Simulation summary

## Mo [Im-3m]
LDA (VWN) results
DOS near EF (about ±0.2 eV): 0.641 states/eV per atom
average Fermi velocity: 7.828 10⁵ m/s

## ScY2NaS4 [C2/m, No. 12], -3% strain applied along the [010] axis
PET-MAD-S 1.6 (machine-learned potential) results
mean atomic volume: 20 Å^3/atom

## h-BN, (0001) plane strained biaxially by -1%
rev-vdW-DF2 results
remark: doubtful
harmonic average of the effective mass of holes over crystal directions: 0.919 m₀

## Y2La4O9 [C2/m, No. 12], (001) plane strained biaxially by -0.75%
PET-OMat-S (machine-learned potential) results
mean atomic volume: 15 Å^3/atom

## Ni4MnCu3 [I4/mmm], +0.5% biaxial strain in the (001) plane
DFT (PBE) results
a-axis length: 5.153 Å
cell length c: 6.965 Å
calculated density: 8.626 g/cm3
mean distance to the closest neighbouring atom: 2.520 Å
minimum first-shell distance around Mn: 2.520 Å
longest Mn–X distance (X = first-shell neighbor): 2.577 Å

## NbFeCaPbO6 [F-43m, No. 216]
RPBE results
maximum local spin moment: 4.036 μB

## MgBaSe2O7 [Ama2, No. 40]
SevenNet-0+D3(BJ) (machine-learned potential) results
formation energy: -1.7 eV/atom

## ReMoTe4 [P-3m1, No. 164]
DFT (PBE) results
remark: doubtful: it includes the strain energy of another functional's geometry
formation energy: 0.1 eV/atom

## Al3Sc2BN6 [P3m1, No. 156]
MACE-MPA-0 (machine-learned potential) results
mean atomic volume: 11 Å^3/atom

## BaMg2Bi2 [P-3m1], +3% biaxial strain in the (0001) plane
PBE+D3(BJ) results
computed band-gap energy: 0.4 eV

## Ti3HfO8 [P2/m, No. 10], (100) plane strained biaxially by -1.5%
DFT-LDA results
mean atomic volume: 10 Å^3/atom

## trigonal Te [P3221]
DFT-LDA results
minimum optical phonon frequency ω_min at the Γ point (imaginary modes negative): 79.87 cm⁻¹

## In2AlP2As [P3m1]
DFT-LDA results
harmonic average of the effective mass of holes over crystal directions: 0.136 m₀

## PdCs2I6 [I4/mmm, No. 139]
DFT (PBE) results
mean atomic volume: 44 Å^3/atom

## LiBiO2 [P4mm]
r2SCAN+D4 results
computed band-gap energy: 1.8 eV

## CsCl-type PbLi, -3.6% strain applied along the [110] axis
r2SCAN meta-GGA results
mean atomic volume: 22 Å^3/atom
experiment: unstrained PbLi (Pm-3m): volume = 21.84 Å³/atom (diffraction)